Calculated properties

As measured, GaP (F-43m) has an ionisation energy of 6.01 eV.
Task: estimate the HSE06@PBE result for hexagonal gallium monophosphide(10-10) (10.1 Å thick layer).
Answer: E$_{vac}$ − E$_{VBM}$ 5.69 eV

Q: What does PET-MAD-S 1.6 (machine-learned potential) give for the (001) surface of Ti3CN2 (I4/mmm) (12.7 Å film)?
A: The surface energy is 1.33 J m-2.

As measured, undoped CaCd2P2 (P-3m1) has a band gap of 1.58 eV (powder, photoluminescence).
Q: What does HSE06 give for a substitutional As impurity at the P site (AsP) in CaCd$_2$P$_2$ (P-3m1, No. 164) (sublattice concentration 1/12)?
A: The theoretical maximum gap around the Fermi energy is 1.722 eV and the theoretical occupied-unoccupied gap is 1.722 eV.

As measured, Bi2Te3 (R-3m) has a band gap of 0.15 eV (0 K).
Task: estimate the PBE+D4 result for Bi2Te3 (R-3m).
Answer: theoretical band gap E$_g$ 0.25 eV

Q: What does PBE give for YSc$_4$N$_5$(001) (I4/m, No. 87) (9.1 Å thick layer)?
A: The electron affinity χ is 3.18 eV.

Task: estimate the PBEsol result for ZrTiSi$_2$(010) (Pmn2$_1$, No. 31) (13.4 Å thick layer).
Answer: work function φ 2.66 eV

Task: estimate the PBE result for Y$_2$Sc$_2$AlN$_5$ (Cm, No. 8).
Answer: theoretical maximum gap around the Fermi energy 0.457 eV and theoretical occupied-unoccupied gap 0.457 eV

Q: What does PBE give for the (100) surface of Mg3Zn2O5 (C2/m) (17.5 Å film)?
A: The average distance from each atom to its closest neighbor is 2.057 Å, the z$_{max}$ − z$_{min}$ of the slab's atomic positions is 16.34 Å and the separation of the closest pair of atoms is 1.911 Å.

Q: What does optB88-vdW give for neutral Hf on the Zr site (HfZr) in Hf$_2$ZrS$_3$Se$_3$ (P3m1, No. 156) (36 atoms per supercell, pure elements as reference) (remark: doubtful: it includes the strain energy of another functional's geometry)?
A: The defect formation enthalpy ΔH$_f$ is -0.12 eV.

Task: estimate the r2SCAN+rVV10 result for Ni$_3$Bi$_4$(001) (C2/m, No. 12) (10.9 Å thick layer) (remark: doubtful: it includes the strain energy of another functional's geometry).
Answer: surface energy 0.44 J m-2

Q: What does HSE06 give for Al$_5$P$_3$N$_2$(11-20) (R3m, No. 160) (7.2 Å thick layer)?
A: The theoretical band gap E$_g$ is 2.32 eV.

Task: estimate the AM05 result for a neutral In-site vacancy (VIn) (site 1 of 2) in In$_2$Al$_5$P$_7$ (Cm, No. 8) (42-atom simulation cell) (remark: doubtful: the moment doesn't fit the electron count, so bands are partly filled on this k-mesh).
Answer: total spin moment m$_s$ of the cell 1.217 μ_B and largest local magnetic moment (spin contribution) 0.171 μ_B

Q: What does r2SCAN give for a neutral Y monovacancy (next to 1 S and 2 Se) in S1 Se1 Te4 Y4 (Imm2) (30-atom supercell)?
A: The average outward displacement of the defect's nearest neighbors is 0.208 Å and the maximum host-atom displacement is 2.288 Å.

Task: estimate the revTPSS result for Au substituting for Pd in Pd2Si (Fm-3m) (1 in 16) (remark: doubtful: the average over energy may be far from the value at the Fermi level itself, and can even change the other way).
Answer: density of states within about 0.4 eV of the Fermi energy 0.469 states/eV per atom

Q: What does PBEsol give for La substituting for Ca in CaSrF4 (R-3m) (1 in 4) (remark: doubtful)?
A: The total spin moment m$_s$ of the cell is 0.234 μ_B and the largest local magnetic moment (spin contribution) is 0.124 μ_B.

Q: What does PBE give for h-magnesium monoxide(10-10) (P6$_3$/mmc, No. 194) (12.2 Å thick layer)?
A: The average distance from each atom to its closest neighbor is 2.008 Å, the z$_{max}$ − z$_{min}$ of the slab's atomic positions is 10.11 Å and the separation of the closest pair of atoms is 1.977 Å.

Q: What does PBE give for TaNO (C2/m)?
A: The heat of formation is -1.92 eV atom⁻¹.

Q: What does LDA give for Al$_3$AsSb$_2$(010) (Imm2, No. 44) (6.3 Å thick layer)?
A: The average distance from each atom to its closest neighbor is 2.531 Å, the z$_{max}$ − z$_{min}$ of the slab's atomic positions is 4.739 Å and the separation of the closest pair of atoms is 2.464 Å.

Q: What does PBE give for rock-salt gadolinium(III) nitride(001) (19.7 Å thick layer) (remark: doubtful: it includes the strain energy of another functional's geometry)?
A: The surface energy is 0.81 J m-2.

As measured, the (10-10) surface of GaN (P63mc) has an electron affinity of 4.06 eV ((10-10) face, scanning tunnelling spectroscopy in vacuum).
Task: estimate the HSE06@PBE result for a (10-10) slab of GaN (gallium mononitride) (11.0 Å thick layer).
Answer: electron affinity χ 3.68 eV

Q: What does revPBE give for Sb_Mg (next to 1 S and 3 Se) in Mg3SSeTe (P3m1) (1 out of 12) (remark: doubtful: the moment doesn't fit the electron count, so bands are partly filled on this k-mesh)?
A: The total spin moment m$_s$ of the cell is 0.778 μ_B and the largest local magnetic moment (spin contribution) is 0.208 μ_B.

Measurements on C (graphene, P63/mmc) find a work function of 4.6 eV (monolayer).
Q: What does HSE06 give for a sheet of C (carbon) (Fmmm, No. 69) (1 monolayer) (remark: doubtful)?
A: The work function φ is 4.30 eV.

Task: estimate the r2SCAN result for a substitutional H impurity at the O site (HO) (site 1 of 3) in Sn$_3$GeO$_8$ (Immm, No. 71) (sublattice concentration 1/16).
Answer: energy of substitution 4.76 eV

Q: What does r2SCAN give for CaCuP(11-20) (P6$_3$/mmc, No. 194) (8.0 Å thick layer)?
A: The average distance from each atom to its closest neighbor is 2.443 Å, the z$_{max}$ − z$_{min}$ of the slab's atomic positions is 5.981 Å and the separation of the closest pair of atoms is 2.210 Å.